Task: estimate the HSE06 result for SrNiO3 [P63mc].
Answer: theoretical smallest direct gap 3.260 eV

Q: What does HSE06 give for kesterite Cu2ZnGeTe4 (at 4.5 GPa)?
A: The theoretical smallest direct gap is 0.919 eV.

Task: estimate the MS0 result for CdPb2Br6 [R-3m].
Answer: theoretical smallest direct gap 2.894 eV

Task: estimate the HSE06 result for lanthanum hafnate [#4].
Answer: theoretical smallest direct gap 5.874 eV

Q: What does r2SCAN give for Ga3Al2P4Sb [#8]?
A: The theoretical smallest direct gap is 1.260 eV.

Q: What does HSE06 give for InAl6P2As5 [Imm2] (on the lattice of GaAl6P2As5)?
A: The theoretical smallest direct gap is 1.957 eV.

Q: What does WC give for Si3Bi4 [#215] (remark: doubtful: the gap is so narrow that the bands may be crossed or inverted)?
A: The theoretical smallest direct gap is 0.177 eV.

Q: What does PBEsol give for tetragonal strontium hafnate [#140] (+1.5% uniaxial strain along [110], other dimensions held)?
A: The theoretical smallest direct gap is 4.056 eV.
Experiment gives SrHfO3 (Pnma) a band gap of 6.1 eV (film, spectroscopic ellipsometry).

Task: estimate the DD-r2SCANH result for LaNbO4 [I41/amd] (on the lattice of LuNbO4).
Answer: theoretical smallest direct gap 6.988 eV
Experimentally, unstrained LaNbO4 (monoclinic fergusonite, C2/c) has a band gap of 4.35 eV (powder, UV-vis diffuse reflectance).

Task: estimate the HSE06 result for ZnWO4 [P2/c] (+1% uniaxial strain along [001]).
Answer: theoretical smallest direct gap 4.477 eV, energy relative to the unstrained cell 0.799 meV/atom and uniaxial stress, positive in tension 2.112 GPa

Q: What does HSE06+D3(BJ) give for Hg3GeO4 [#1]?
A: The theoretical smallest direct gap is 3.217 eV.

Task: estimate the PBE0-1/3 result for C4H7BrINTe2 [Cc] (-1% uniaxial strain along [001]).
Answer: theoretical smallest direct gap 4.047 eV